Simulation summary

Co₂VGa (Fm3̄m) / rVV10 / spin moment per Co atom: 0.94 μB / spin moment per V atom: 0.20 μB
CoGa₃ (P4₂/mnm) / revPBE / spin moment per Co atom: 0.00 μB
Heusler Co₂MnSi (Fm3̄m) / BLYP / spin moment per Co atom: 1.06 μB / spin moment per Mn atom: 2.94 μB [measured: ordered moment = 0.75 μB (Heusler, for Co), ordered moment = 3.6 μB (L21, for Mn)]
Na₇Co₂O₆ (C2/c) / DFT (r2SCAN) / spin moment per Co atom: 2.48 μB / spin moment per O atom: 0.26 μB
Sr2Co2O5 (Ima2) / B3LYP / spin moment per Co atom: 2.82 μB / spin moment per O atom: 0.32 μB [measured: ordered moment = 3.12 μB (for Co, give or take 0.13, the larger of two, on the octahedral site, at 10 K, by neutron diffraction, on a powder)]
LuCo₃B₂ (P6/mmm) / PBE+D3 / spin moment per Co atom: 0.00 μB
CoBr2 (P-3m1) / PBE+U / spin moment per Co atom: 2.61 μB [measured: ordered moment = 2.86 μB (for Co, 4.2 K)]
Co₂B (I4/mcm) / BLYP / spin moment per Co atom: 1.11 μB [measured: ordered moment = 0.81 μB (single crystal, for Co, magnetometry)]
B20 CoSi / revPBE+D3 / spin moment per Co atom: 0.00 μB
perovskite KCoF3 (Pm-3m) / vdW-DF2 / spin moment per Co atom: 2.51 μB [measured: ordered moment = 3.3 μB (perovskite, for Co)]
Co2FeSi (Fm-3m) / RPBE / spin moment per Co atom: 1.41 μB / spin moment per Fe atom: 2.87 μB [measured: ordered moment = 1.2 μB (L2_1 full Heusler, for Co, 300 K, XMCD at L2), ordered moment = 2.6 μB (L2_1 full Heusler, for Fe, 300 K, XMCD at L2)]
C15 TaCo₂ (Fd3̄m) / rVV10 / spin moment per Co atom: 0.35 μB